DFT results

With DFT-LDA, we obtain for B2NP (I-42d) ((001)-plane biaxial strain: -3.6%) a calculated smallest direct gap of 2.739 eV.

Calculations on AlInSc2N4 (P3m1) (at 4 gigapascals) with SCAN (remark: doubtful: the cell's symmetry or starting geometry may have kept it from a lower structure) yield a calculated smallest direct gap of 2.135 eV.

With DFT-LDA, we obtain for Ag2CdSiSeTe3 (Cm) (-3.6% biaxial strain in the (100) plane) a calculated smallest direct gap of 0.188 eV.

With HSE06 hybrid DFT, we obtain for CuBeAs (R-3m) a calculated smallest direct gap of 2.085 eV.

With DFT (PBEsol), we obtain for Rb2SiGeH6 (Pm) a calculated smallest direct gap of 2.297 eV.

Calculations on KNaSeS (P3m1) with HSE06 hybrid DFT yield a calculated smallest direct gap of 2.345 eV.

Calculations on ordered AlAs0.5Sb0.5 (Pmn21) (at 1.5 gigapascals) with r2SCAN meta-GGA yield a calculated smallest direct gap of 1.066 eV.

With HSE06 hybrid DFT, we obtain for Zn3SnTe4 (I-42m) a calculated smallest direct gap of 1.724 eV.

With RS-DDH, we obtain for LiIn2SbTe2 (I-4m2) (-0.75% biaxial strain in the (110) plane) a calculated smallest direct gap of 1.066 eV.

With DFT-LDA, we obtain for Al2Ca3Te6 (R3) a calculated smallest direct gap of 0.960 eV.

Calculations on tetragonal TiPbO3 ((100)-plane biaxial strain: +1%) with r2SCAN meta-GGA yield a calculated smallest direct gap of 3.205 eV.

Calculations on Al2Cd2ZnTe6 (P1) with HSE06 hybrid DFT yield a calculated smallest direct gap of 2.246 eV.

Calculations on AgLuSSe (R-3m) with HSE06 hybrid DFT yield a calculated smallest direct gap of 2.360 eV and a hole mass (harmonic mean over directions) of 0.975 m_e.

With HISS, we obtain for GaInB2Sb4 (Amm2) a calculated smallest direct gap of 0.271 eV, a shear modulus (Hill average) of 49.61 GPa, a Young's modulus (Hill average) of 121.9 GPa, a Poisson's ratio (Hill average) of 0.229, a Vickers hardness (empirical estimate) of 7.491 GPa and a longitudinal speed of sound in a polycrystal of 4.845 km/s.

With mBEEF, we obtain for LiCa2AgBr6 (R3) a calculated smallest direct gap of 4.179 eV.

With r2SCAN meta-GGA, we obtain for CdZn4S3Se2 (R3m) a calculated smallest direct gap of 1.311 eV.

With HSE06 hybrid DFT, we obtain for InCu2TlCl6 (R-3) (at 4 gigapascals) a calculated smallest direct gap of 3.468 eV.

Calculations on hexagonal BN (at 4 gigapascals) with r2SCAN0 yield a calculated smallest direct gap of 6.936 eV. Measurements on BN (hexagonal (layered), P63/mmc) find a smallest direct gap of 6.42 eV (film, 300 K, photocurrent excitation spectroscopy).

With DFT (PBEsol), we obtain for HfLaSbO6 (P312) a calculated smallest direct gap of 3.407 eV.

With DD-r2SCANH, we obtain for NbBaSbO6 (Cm) a calculated smallest direct gap of 5.928 eV.

With DFT-LDA, we obtain for Na4H2O2BrCl (Pm) (uniaxial [010] strain of -3%) a calculated smallest direct gap of 3.450 eV.

With DFT (PBEsol), we obtain for LuLiRb2F6 (Fm-3m) a calculated smallest direct gap of 6.239 eV.

With HSE06 hybrid DFT, we obtain for Ba6MgZnO8 (R32) a calculated smallest direct gap of 3.435 eV.

Calculations on NaK2RbBr4 (P2/m) with HSE06 hybrid DFT yield a calculated smallest direct gap of 5.270 eV, a hole mass (harmonic mean over directions) of 1.347 m_e, a shear modulus (Hill average) of 7.86 GPa, a Young's modulus (Hill average) of 20.02 GPa, a Poisson's ratio (Hill average) of 0.273 and a longitudinal speed of sound in a polycrystal of 2.939 km/s.

Calculations on Sn2TiSe6 (C2/m) with HSE06 hybrid DFT (remark: doubtful) yield a calculated smallest direct gap of 0.889 eV.

Calculations on BeAg2PbSe4 (I-4) (on the lattice of BeAg2GeSe4) with HISS+SOC yield a calculated smallest direct gap of 1.281 eV.

With B1WC, we obtain for Mg2CdZnSe4 (P3m1) a calculated smallest direct gap of 2.243 eV.

With DD-r2SCANH, we obtain for VF5 (Cc) (at 1.5 gigapascals) a calculated smallest direct gap of 8.072 eV.

Calculations on TlKS (P3m1) with HSE06 hybrid DFT yield a calculated smallest direct gap of 2.277 eV, a hole mass (harmonic mean over directions) of 1.131 m_e, a shear modulus (Hill average) of 7.30 GPa, a Young's modulus (Hill average) of 18.76 GPa, an elastic constant C11 of 26.21 GPa and an elastic constant C12 of 8.99 GPa.

With r2SCAN+D3(BJ)+SOC, we obtain for GaIn2PAs2 (Imm2) a calculated smallest direct gap of 0.428 eV.

Calculations on MgRbP (P4/nmm) (at the lattice parameters of KMgP) with SCAN+rVV10 yield a calculated smallest direct gap of 2.116 eV.

Calculations on ordered Hg0.5Zn0.5Te (P-4m2) ((001) in-plane biaxial strain of +3%, no out-of-plane cell relaxation) with evGW@r2SCAN yield a calculated smallest direct gap of 0.726 eV.